Computed values

rev-vdW-DF2 predicts that PbC2O4 (space group P-1) has a longest C bond length in the first coordination shell of 1.276 Å.
SevenNet-0 (machine-learned potential) predicts that sodium metaniobate (space group R3m, no. 160) (-1.5% biaxial strain in the (0001) plane) has a ΔE vs. the undeformed cell of 4.307 meV atom⁻¹ and a half-trace of the in-plane stress tensor (compression negative) of -3.547 GPa.
PBE0@PBE gives LaLuNbO<sub>8</sub>Ta (space group P2, no. 3) (+1% biaxial strain in the (010) plane) a theoretical direct gap E<sub>g</sub>,dir of 6.456 eV.
GGA-PBEsol gives Pb3Si5C4Ge4 (space group Pm) an average DOS within approximately ±0.4 eV of the Fermi level of 0.315 states/eV per atom.
GGA-PBE gives Hg<sub>6</sub>S<sub>2</sub>SeTe<sub>3</sub> (space group P31m, no. 157) an atomic volume of 32.5 A^3/atom.
GGA-PBE predicts that aluminum(III) oxide (space group R3m, no. 160) (+1.6% uniaxial strain along [0001]) (remark: without LO-TO splitting) has a top zone-centre optical mode of 833 cm-1. In experiments on unstrained Al2O3 (corundum, R-3c), the highest zone-centre phonon is 751 cm⁻¹ (ceramic, Raman backscattering).
GGA-PBEsol predicts that L10 PdZn (-0.8% uniaxial strain along [001]) (remark: without LO-TO splitting) has a top zone-centre optical mode of 216 cm-1.
GGA-PBE gives TiNiSi-type CoGeMn an a-axis lattice constant of 5.827 Å, a unit-cell edge length b of 3.784 Å and a c of 7.074 Å. As measured, it has a = 5.919, b = 3.813, c = 7.062 Å (1.2 K, neutron powder diffraction, on the paper's own axes).